Calculated properties

- Y2AuAg3 (space group P4mm), (110) surface, 7.8 Å film: r2SCAN average nearest-neighbour interatomic distance 2.935 Å, separation of the film's two opposite outermost atomic planes 5.465 Å, separation of the closest pair of atoms 2.903 Å
- La2Sn2O7 (space group Fd-3m), Ca substituting for La, 1 in 8: r2SCAN substitutional energy 3.85 eV
- orthorhombic GaTaO4 (space group Pbcn, orthorhombic), In on the Ga site, substitution level 1/8: DD-RSH-CAM calculated max. energy gap near E_F 5.861 eV, calculated HOMO-LUMO energy gap ΔE_HL 5.861 eV [lab value: undoped GaTaO4 (P2/c): band gap 4.61 eV (powder, diffuse reflectance)]
- cubic K2Pb2O3 (space group I213, cubic), F on the O site, substitution level 1/12: HSE06 calculated max. energy gap near E_F 1.460 eV, calculated HOMO-LUMO energy gap ΔE_HL 0.000 eV